{"compound": "scheelite-type PbWO4", "space_group": "I41/a", "method": "GGA-PBEsol", "bulk modulus [GPa]": 75, "observed": "bulk modulus 64 GPa (scheelite, 298 K, isothermal, K' fixed at 4, high-pressure X-ray diffraction)"}
{"compound": "dolomite calcium magnesium carbonate", "method": "r2SCAN+rVV10, Reuss's bound, as under hydrostatic pressure", "bulk modulus [GPa]": 98, "observed": "bulk modulus 94.1 GPa (dolomite, single crystal, high-pressure single-crystal X-ray diffraction)"}
{"compound": "hcp technetium", "method": "optB86b-vdW", "bulk modulus [GPa]": 313, "observed": "bulk modulus 281 GPa (hcp, polycrystal, 298 K)"}
{"compound": "corundum-type V2O3", "space_group": "R-3c", "method": "HSEsol", "bulk modulus [GPa]": 240, "observed": "bulk modulus 175 GPa (karelianite, corundum type, 300 K)"}
{"compound": "chalcopyrite copper aluminum disulfide", "method": "r2SCAN+D3", "bulk modulus [GPa]": 92, "observed": "bulk modulus 94 GPa (chalcopyrite)"}
{"compound": "Be3Mn4Si3O12S", "space_group": "P-43n", "method": "GGA-PBEsol", "bulk modulus [GPa]": 118, "observed": "bulk modulus 111 GPa (helvite, single crystal, single-crystal compression)"}
{"compound": "RuB2-type osmium diboride", "method": "SCAN", "bulk modulus [GPa]": 331, "observed": "bulk modulus 343 GPa (equation of state)"}
{"compound": "gallium antimonide (GaSb)", "method": "PBE+D3", "bulk modulus [GPa]": 50, "observed": "bulk modulus 56.3 GPa (zincblende)"}
{"compound": "AlTi4N3", "space_group": "P63/mmc", "method": "revPBE", "bulk modulus [GPa]": 190, "observed": "bulk modulus 185 GPa (sound velocities)"}
{"compound": "stibnite antimony trisulfide", "method": "optB88-vdW, Reuss's bound, as under hydrostatic pressure", "bulk modulus [GPa]": 26, "observed": "bulk modulus 27.2 GPa (300 K, synchrotron powder XRD)"}
{"compound": "α-zirconium", "space_group": "P63/mmc", "method": "revTPSS", "bulk modulus [GPa]": 99, "observed": "bulk modulus 94.7 GPa (300 K, isothermal)"}
{"compound": "γ-Ni31Si12", "method": "GGA-PBE", "bulk modulus [GPa]": 200}